First-principles data

| formula | case | experiment | functional | density of states within about 0.2 eV of the Fermi level [states/eV per atom] | spin polarisation near the Fermi level [%] | largest spin moment on one atom [μB] |
|---|---|---|---|---|---|---|
| manganese aluminum boride MAB phase | +2% uniaxial strain along [001] | unstrained Mn2AlB2 (Cmmm): ordered moment 0.71 μB (for Mn, at 1.6 K, by neutron diffraction) | rVV10 | 0.539 | 44.90 | 0.443 |